{"compound": "Sn2GePb", "space_group": "P3m1", "system": "(11-20) surface, 4.6 Å film", "method": "DFT (LDA)", "calculated smallest direct gap [eV]": 0.252}
{"compound": "InCl", "system": "(001) film, about 9 Å thick, with Ag for the outermost In", "method": "DFT-PBEsol", "electron affinity [eV]": 4.00}
{"compound": "MgZnO2", "space_group": "R3m", "system": "neutral O vacancy (next to 3 Mg and 1 Zn), 28-atom cell, from the pure elements", "method": "DFT-PBEsol", "formation energy [eV]": 5.32}
{"compound": "HfThSi2O8", "space_group": "No. 119", "method": "DFT-HSE06", "calculated smallest direct gap [eV]": 6.803}
{"compound": "AlSb", "space_group": "No. 216", "system": "neutral antimony on the aluminum site (Sb_Al), supercell of 54 atoms, under antimony-rich conditions", "method": "DFT-PBEsol", "remark": "doubtful", "formation energy [eV]": 1.41}
{"compound": "zinc-blende InBi", "system": "(110) face, 9.7 Å thick layer", "method": "DFT-PBE", "mean distance to the nearest neighbour [Å]": 2.953, "distance between the film's outermost nuclei [Å]": 7.942, "shortest distance between two atoms [Å]": 2.945}
{"compound": "Ni3Te2", "space_group": "No. 11", "system": "(010) face, 3.7 Å thick layer", "method": "DFT-r2SCAN", "density of states within about 0.2 eV of the Fermi level [states/eV per atom]": 0.700}
{"compound": "B3PN2", "system": "sheet", "method": "DFT-PBE", "electron affinity [eV]": 2.67}
{"compound": "Li3BaGaTe4", "space_group": "P-43m", "system": "neutral Te-on-Li antisite, 36-atom cell, from the pure elements", "method": "DFT-PBEsol", "formation energy [eV]": 2.44}
{"compound": "SnSiO4", "space_group": "P21/c", "system": "(010) surface, 4.6 Å film", "method": "DFT-PBEsol", "ionization potential [eV]": 8.11}
{"compound": "GeSb2Se2Te2", "space_group": "R3m", "system": "neutral Se vacancy (6-fold site), 28-atom cell, from the pure elements", "method": "rVV10", "formation energy [eV]": 1.68}
{"compound": "NaCdSb", "space_group": "No. 62", "system": "(010) face, 9.4 Å thick layer", "method": "DFT-r2SCAN", "mean distance to the nearest neighbour [Å]": 2.940, "distance between the film's outermost nuclei [Å]": 7.393, "shortest distance between two atoms [Å]": 2.788}
{"compound": "Mn2V2O7", "space_group": "C2/m", "method": "PBEsol+U", "largest spin moment on one atom [μB]": 4.474, "observed": "Mn2V2O7 (alpha, triclinic, P-1): ordered moment = 5.19 μB (single crystal, for Mn, 4 K, single-crystal neutron diffraction refinement)"}
{"compound": "AuCu3", "space_group": "R-3m", "system": "(11-20) surface, 8.1 Å film", "method": "DFT-PBE", "remark": "doubtful: it includes the strain energy of another functional's geometry", "surface energy [J/m²]": 1.45}
{"compound": "K2AuAs", "space_group": "Cmcm", "method": "DFT-PBEsol", "density [g/cm³]": 5.044, "mean distance to the nearest neighbour [Å]": 2.919, "lattice constant a [Å]": 9.915, "lattice constant b [Å]": 7.546, "lattice constant c [Å]": 6.162, "mean distance from Au to its 2 nearest neighbours [Å]": 2.494}
{"compound": "YCI", "system": "substitutional tellurium impurity at the iodine site (Te_I) in a sheet, substituted fraction x = 1/8", "method": "DFT-PBE", "remark": "doubtful", "work function [eV]": 4.32}